Cs2IrO3 (Immm) was studied in a learned potential, on a structure that the potential relaxed and DFT didn't, where its volume of the MLFF-optimized structure without DFT optimization equals 21.10 Å3/atom, its energy of formation ΔEf from a machine-learned interatomic potential at the geometry optimized with that potential rather than DFT equals -1.199 eV/atom and its ΔE_MLIP vs. competing phases (MLIP-relaxed, not DFT-relaxed) equals 65 meV atom⁻¹.
Within a learned potential, on a structure that the potential relaxed and DFT didn't, Na8ZrO6 (R-3) is found to have a volume of the MLFF-optimized structure without DFT optimization of 12.72 Å3/atom, an energy of formation ΔEf from a machine-learned interatomic potential at the geometry optimized with that potential rather than DFT of -1.940 eV/atom and a ΔE_MLIP vs. competing phases (MLIP-relaxed, not DFT-relaxed) of 57 meV atom⁻¹.
Within a learned potential, on a structure that the potential relaxed and DFT didn't, hexagonal Li3DyS3 (P6_3/mmc) is found to have a volume of the MLFF-optimized structure without DFT optimization of 20.59 Å3/atom, an energy of formation ΔEf from a machine-learned interatomic potential at the geometry optimized with that potential rather than DFT of -1.702 eV/atom and a ΔE_MLIP vs. competing phases (MLIP-relaxed, not DFT-relaxed) of 178 meV atom⁻¹.
monoclinic NiP2H2 (C2/c) was studied in a learned potential, on a structure that the potential relaxed and DFT didn't, where its volume of the MLFF-optimized structure without DFT optimization equals 11.67 Å3/atom, its energy of formation ΔEf from a machine-learned interatomic potential at the geometry optimized with that potential rather than DFT equals -0.119 eV/atom and its ΔE_MLIP vs. competing phases (MLIP-relaxed, not DFT-relaxed) equals 146 meV atom⁻¹.
Experiment gives Li2O2 (hexagonal, P63/mmc) a formation enthalpy of -632.62 kJ/mol (298 K). Experiment gives LiO (P63/mmc) a volume of 8.37 Å³/atom (diffraction). LiO (C2/c) was studied in a learned potential, on a structure that the potential relaxed and DFT didn't, where its volume of the MLFF-optimized structure without DFT optimization equals 8.72 Å3/atom, its energy of formation ΔEf from a machine-learned interatomic potential at the geometry optimized with that potential rather than DFT equals -1.614 eV/atom and its ΔE_MLIP vs. competing phases (MLIP-relaxed, not DFT-relaxed) equals 30 meV atom⁻¹.
Within a learned potential, on a structure that the potential relaxed and DFT didn't, rhombohedral Li5Be2N3 (R3m) is found to have a volume of the MLFF-optimized structure without DFT optimization of 9.91 Å3/atom, an energy of formation ΔEf from a machine-learned interatomic potential at the geometry optimized with that potential rather than DFT of -0.683 eV/atom and a ΔE_MLIP vs. competing phases (MLIP-relaxed, not DFT-relaxed) of 97 meV atom⁻¹.
hexagonal Li11N4 (P-6m2) was studied in a learned potential, on a structure that the potential relaxed and DFT didn't, where its volume of the MLFF-optimized structure without DFT optimization equals 11.72 Å3/atom, its energy of formation ΔEf from a machine-learned interatomic potential at the geometry optimized with that potential rather than DFT equals -0.364 eV/atom and its ΔE_MLIP vs. competing phases (MLIP-relaxed, not DFT-relaxed) equals 75 meV atom⁻¹.
Experiment gives La2Te3 (I-43d) a formation enthalpy of -784.9 kJ/mol, or -1.627 eV/atom. Within a learned potential, on a structure that the potential relaxed and DFT didn't, orthorhombic dilanthanum tritelluride (Immm) is found to have a volume of the MLFF-optimized structure without DFT optimization of 40.42 Å3/atom, an energy of formation ΔEf from a machine-learned interatomic potential at the geometry optimized with that potential rather than DFT of -1.717 eV/atom and a ΔE_MLIP vs. competing phases (MLIP-relaxed, not DFT-relaxed) of 127 meV atom⁻¹.
As measured, RbLiO (Pnma) has a volume of 17.11 Å³/atom (diffraction). Within a learned potential, on a structure that the potential relaxed and DFT didn't, rhombohedral RbLiO (R-3m) is found to have a volume of the MLFF-optimized structure without DFT optimization of 17.37 Å3/atom, an energy of formation ΔEf from a machine-learned interatomic potential at the geometry optimized with that potential rather than DFT of -1.409 eV/atom and a ΔE_MLIP vs. competing phases (MLIP-relaxed, not DFT-relaxed) of 193 meV atom⁻¹.
Within a learned potential, on a structure that the potential relaxed and DFT didn't, monoclinic Zr3I2BrCl3 (P2_1/m) is found to have a volume of the MLFF-optimized structure without DFT optimization of 25.61 Å3/atom, an energy of formation ΔEf from a machine-learned interatomic potential at the geometry optimized with that potential rather than DFT of -1.496 eV/atom and a ΔE_MLIP vs. competing phases (MLIP-relaxed, not DFT-relaxed) of 66 meV atom⁻¹.
Within a learned potential, on a structure that the potential relaxed and DFT didn't, orthorhombic CoBO3 (Pbca) is found to have a volume of the MLFF-optimized structure without DFT optimization of 7.59 Å3/atom, an energy of formation ΔEf from a machine-learned interatomic potential at the geometry optimized with that potential rather than DFT of -1.954 eV/atom and a ΔE_MLIP vs. competing phases (MLIP-relaxed, not DFT-relaxed) of 52 meV atom⁻¹.
Within a learned potential, on a structure that the potential relaxed and DFT didn't, cubic RbNaZrF6 (F-43m) is found to have a volume of the MLFF-optimized structure without DFT optimization of 17.43 Å3/atom, an energy of formation ΔEf from a machine-learned interatomic potential at the geometry optimized with that potential rather than DFT of -3.609 eV/atom and a ΔE_MLIP vs. competing phases (MLIP-relaxed, not DFT-relaxed) of 25 meV atom⁻¹.
Within a learned potential, on a structure that the potential relaxed and DFT didn't, Sc2Al (Cmmm) is found to have a volume of the MLFF-optimized structure without DFT optimization of 21.06 Å3/atom, an energy of formation ΔEf from a machine-learned interatomic potential at the geometry optimized with that potential rather than DFT of -0.272 eV/atom and a ΔE_MLIP vs. competing phases (MLIP-relaxed, not DFT-relaxed) of 96 meV atom⁻¹.
hexagonal TmRhBi (P-62m) was studied in a learned potential, on a structure that the potential relaxed and DFT didn't, where its volume of the MLFF-optimized structure without DFT optimization equals 21.25 Å3/atom, its energy of formation ΔEf from a machine-learned interatomic potential at the geometry optimized with that potential rather than DFT equals -0.793 eV/atom and its ΔE_MLIP vs. competing phases (MLIP-relaxed, not DFT-relaxed) equals -73 meV atom⁻¹.
Within a learned potential, on a structure that the potential relaxed and DFT didn't, monoclinic CuNiMoO5 (C2/c) is found to have a volume of the MLFF-optimized structure without DFT optimization of 12.46 Å3/atom, an energy of formation ΔEf from a machine-learned interatomic potential at the geometry optimized with that potential rather than DFT of -1.400 eV/atom and a ΔE_MLIP vs. competing phases (MLIP-relaxed, not DFT-relaxed) of 135 meV atom⁻¹.
triclinic Cu3P7S (P-1) was studied in a learned potential, on a structure that the potential relaxed and DFT didn't, where its volume of the MLFF-optimized structure without DFT optimization equals 17.15 Å3/atom, its energy of formation ΔEf from a machine-learned interatomic potential at the geometry optimized with that potential rather than DFT equals -0.105 eV/atom and its ΔE_MLIP vs. competing phases (MLIP-relaxed, not DFT-relaxed) equals 77 meV atom⁻¹.
Ca2Ni2PdBe (C2/m) was studied in a learned potential, on a structure that the potential relaxed and DFT didn't, where its volume of the MLFF-optimized structure without DFT optimization equals 15.97 Å3/atom, its energy of formation ΔEf from a machine-learned interatomic potential at the geometry optimized with that potential rather than DFT equals -0.258 eV/atom and its ΔE_MLIP vs. competing phases (MLIP-relaxed, not DFT-relaxed) equals 180 meV atom⁻¹.
TaV2C2 (Pbcn) was studied in a learned potential, on a structure that the potential relaxed and DFT didn't, where its volume of the MLFF-optimized structure without DFT optimization equals 11.17 Å3/atom, its energy of formation ΔEf from a machine-learned interatomic potential at the geometry optimized with that potential rather than DFT equals -0.566 eV/atom and its ΔE_MLIP vs. competing phases (MLIP-relaxed, not DFT-relaxed) equals 48 meV atom⁻¹.
orthorhombic NdO5H7 (Pnma) was studied in a learned potential, on a structure that the potential relaxed and DFT didn't, where its volume of the MLFF-optimized structure without DFT optimization equals 8.88 Å3/atom, its energy of formation ΔEf from a machine-learned interatomic potential at the geometry optimized with that potential rather than DFT equals -1.602 eV/atom and its ΔE_MLIP vs. competing phases (MLIP-relaxed, not DFT-relaxed) equals 62 meV atom⁻¹.
In the lab, B2O3 (P3121) shows a volume of 9.05 Å³/atom (diffraction). In the lab, B2O3 (phase not stated) shows a formation enthalpy of -1273.5 kJ/mol, or -2.6398 eV/atom (298.15 K). orthorhombic diboron trioxide (Cmcm) was studied in a learned potential, on a structure that the potential relaxed and DFT didn't, where its volume of the MLFF-optimized structure without DFT optimization equals 9.68 Å3/atom, its energy of formation ΔEf from a machine-learned interatomic potential at the geometry optimized with that potential rather than DFT equals -2.636 eV/atom and its ΔE_MLIP vs. competing phases (MLIP-relaxed, not DFT-relaxed) equals 51 meV atom⁻¹.
monoclinic RbLi3O2 (C2/m) was studied in a learned potential, on a structure that the potential relaxed and DFT didn't, where its volume of the MLFF-optimized structure without DFT optimization equals 11.72 Å3/atom, its energy of formation ΔEf from a machine-learned interatomic potential at the geometry optimized with that potential rather than DFT equals -1.795 eV/atom and its ΔE_MLIP vs. competing phases (MLIP-relaxed, not DFT-relaxed) equals 52 meV atom⁻¹.
Within a learned potential, on a structure that the potential relaxed and DFT didn't, monoclinic NiMnSO5 (C2/c) is found to have a volume of the MLFF-optimized structure without DFT optimization of 11.36 Å3/atom, an energy of formation ΔEf from a machine-learned interatomic potential at the geometry optimized with that potential rather than DFT of -1.641 eV/atom and a ΔE_MLIP vs. competing phases (MLIP-relaxed, not DFT-relaxed) of 90 meV atom⁻¹.
Within a learned potential, on a structure that the potential relaxed and DFT didn't, tetragonal Li18Ge4O17 (I-4) is found to have a volume of the MLFF-optimized structure without DFT optimization of 9.39 Å3/atom, an energy of formation ΔEf from a machine-learned interatomic potential at the geometry optimized with that potential rather than DFT of -2.211 eV/atom and a ΔE_MLIP vs. competing phases (MLIP-relaxed, not DFT-relaxed) of 57 meV atom⁻¹.
trigonal Li3Sn (P3m1) was studied in a learned potential, on a structure that the potential relaxed and DFT didn't, where its volume of the MLFF-optimized structure without DFT optimization equals 17.40 Å3/atom, its energy of formation ΔEf from a machine-learned interatomic potential at the geometry optimized with that potential rather than DFT equals -0.421 eV/atom and its ΔE_MLIP vs. competing phases (MLIP-relaxed, not DFT-relaxed) equals 12 meV atom⁻¹.